{"formula": "tetragonal EuAl4", "sg": "I4/mmm, #139", "xc": "WC", "total magnetic moment per atom [μB per atom]": 1.39, "measured": "saturation moment per atom = 1.4 μB (tetragonal BaAl4-type, single crystal, 1.8 K, magnetisation isotherms up to 7 T)"}
{"formula": "monoclinic W2Sn2SSe7", "sg": "Pm, #6", "xc": "PBE+D3(BJ)", "density of electronic states g(E) within roughly 0.4 eV on either side of the Fermi level [states/eV per atom]": 0.219}
{"formula": "trigonal MgCdZnO3", "sg": "P3m1, #156", "xc": "PBEsol", "lattice constant a [Å]": 3.340, "lattice parameter c [Å]": 16.45, "mass density [g/cm³]": 5.226, "mean nearest-neighbor separation [Å]": 1.999}
{"formula": "monoclinic Pb4S3Se", "sg": "Pm, #6", "xc": "PET-OMAD-S (machine-learned potential)", "remark": "doubtful", "formation enthalpy [eV per atom]": -0.54}
{"formula": "rhombohedral nickel chloride (NiCl2)", "sg": "R-3m, #166", "case": "cell parameters taken from NiBr2", "xc": "LDA+U", "largest local magnetic moment (spin contribution) [Bohr magnetons]": 1.649, "measured": "unstrained NiCl2 (R-3m): ordered moment = 2.11 μB (for Ni)"}
{"formula": "hexagonal Mg2Ni", "sg": "P6222", "xc": "PBE", "remark": "doubtful: it includes the strain energy of another functional's geometry", "formation enthalpy [eV per atom]": -0.17, "measured": "formation enthalpy = -51.9 kJ/mol"}
{"formula": "monoclinic Pb3SSeTe", "sg": "Cm, #8", "xc": "PBE", "theoretical energy band gap [eV]": 0.56}
{"formula": "cubic YCu2Er", "sg": "Fm-3m, #225", "case": "cell parameters taken from YCu2In", "xc": "r2SCAN", "theoretical energy band gap [eV]": 0.00}
{"formula": "trigonal La2S2Te", "sg": "P-3m1, #164", "case": "cell parameters taken from Nd2S2Te", "xc": "SevenNet-0 (machine-learned potential)", "lowest ω_opt(Γ) (< 0 if imaginary) [cm-1]": 68.23}
{"formula": "tetragonal zirconium silicon selenide (ZrSiSe)", "sg": "P4/nmm, #129", "xc": "PET-MAD-S 1.6 (machine-learned potential)", "Hill-averaged shear modulus G_H [GPa]": 68.25, "Hill-averaged Young's modulus [GPa]": 164.3, "C11 [GPa]": 202.1, "C12 [GPa]": 64.23, "C13 [GPa]": 64.64, "C33 [GPa]": 96.36}
{"formula": "Pd3AgCu2Sn2", "sg": "Pm", "xc": "MACE-MPA-0 (machine-learned potential)", "remark": "without LO-TO splitting", "top zone-centre optical mode [cm-1]": 175}
{"formula": "tetragonal InAl2PAs2", "sg": "I-4m2, #119", "case": "at 2 GPa", "xc": "PBEsol", "V/N [Å^3/atom]": 23.0}
{"formula": "NbNi3", "sg": "Pm-3m", "xc": "LDA", "density of electronic states g(E) within roughly 0.2 eV on either side of the Fermi level [states/eV per atom]": 1.781, "Fermi velocity averaged over the Fermi surface [10⁵ m/s]": 1.494, "largest local magnetic moment (spin contribution) [Bohr magnetons]": 0.000}
{"formula": "monoclinic GeSi3O8", "sg": "C2/m, #12", "xc": "PBEsol", "CBM effective mass [m0]": 0.44}
{"formula": "monoclinic Pt2Pd2SiGe3", "sg": "Pm, #6", "xc": "MACE-MPA-0 (machine-learned potential)", "Hill-averaged shear modulus G_H [GPa]": 46.68, "Hill-averaged Young's modulus [GPa]": 125.7}
{"formula": "kieserite-type MgH2SeO5", "xc": "PW91", "remark": "doubtful: it includes the strain energy of another functional's geometry", "formation enthalpy [eV per atom]": -1.32, "measured": "MgH2SeO5 (phase not stated): formation enthalpy = -1294.4 kJ/mol (298 K)"}
{"formula": "InNbO2Te2", "sg": "P21", "case": "-1% uniaxial strain along [001]", "xc": "HSE06@PBE", "theoretical energy band gap [eV]": 1.02}
{"formula": "trigonal InGa2As3", "sg": "P3m1, #156", "xc": "PET-OMAD-S (machine-learned potential)", "formation enthalpy [eV per atom]": -0.25}
{"formula": "trigonal ScGaAl2N4", "sg": "P3m1, #156", "case": "-1% (0001) biaxial strain", "xc": "PBEsol", "V/N [Å^3/atom]": 11.5}
{"formula": "HfZr2TiO8", "sg": "I-42m", "case": "+3% uniaxial strain along [100], other dimensions held", "xc": "mBJ", "m_h* (harmonic average over directions) [m0]": 2.071}
{"formula": "tetragonal LaYP2", "sg": "P4/mmm, #123", "xc": "PBEsol", "formation enthalpy [eV per atom]": -1.57}
{"formula": "orthorhombic K4ZnSb2", "sg": "C222_1, #20", "xc": "PBE", "remark": "doubtful: it includes the strain energy of another functional's geometry", "formation enthalpy [eV per atom]": -0.43}
{"formula": "orthorhombic Pb2TiSnO6", "sg": "Pmm2, #25", "case": "+1.2% (001) biaxial strain", "xc": "PBEsol", "V/N [Å^3/atom]": 13.3}
{"formula": "wurtzite GaN", "sg": "P63mc", "xc": "PBEsol", "mass density [g/cm³]": 6.113, "mean nearest-neighbor separation [Å]": 1.946, "lattice constant a [Å]": 3.183, "lattice parameter c [Å]": 5.185, "average Ga-site bond length (4 nearest neighbors) [Å]": 1.948, "measured": "density = 6.0865 g/cm³ (wurtzite, 300 K, X-ray density), a = 3.189, c = 5.182 Å (hexagonal, 300 K)"}
{"formula": "orthorhombic InGa3Sb4", "sg": "Amm2, #38", "case": "at 1 GPa", "xc": "r2SCAN", "V/N [Å^3/atom]": 29.8}
{"formula": "full-Heusler Co2FeAl", "xc": "r2SCAN", "Fermi velocity averaged over the Fermi surface [10⁵ m/s]": 5.855, "largest local magnetic moment (spin contribution) [Bohr magnetons]": 2.930, "measured": "CoFe0.5Al0.5 (Pm-3m): ordered moment = 2.68 μB (film, 10 nm, for Fe, 300 K, XMCD sum rules)"}
{"formula": "Ca2ScNbO6", "sg": "I4/m", "xc": "revPBE", "remark": "doubtful", "CBM effective mass [m0]": 1.01}
{"formula": "zinc indium sulfide (ZnIn2S4)", "case": "two-dimensional crystal, +1.5% uniaxial strain along the shortest lattice vector", "xc": "PBE", "theoretical energy band gap [eV]": 0.00}
{"formula": "trigonal ScGa3Al2N6", "sg": "P3m1, #156", "xc": "PET-OMAD-S (machine-learned potential)", "formation enthalpy [eV per atom]": -1.06}
{"formula": "monoclinic Sn4S5Se3", "sg": "Cm, #8", "xc": "PBEsol+D3", "CBM effective mass [m0]": 0.36}
{"formula": "hexagonal RuIr", "sg": "P-6m2, #187", "xc": "SCAN", "formation enthalpy [eV per atom]": -0.04}
{"formula": "B1 yttrium nitride", "xc": "PBEsol", "formation enthalpy [eV per atom]": -1.89, "measured": "formation enthalpy = -71.5 kcal/mol, or -1.55 eV/atom (fcc, 298 K)"}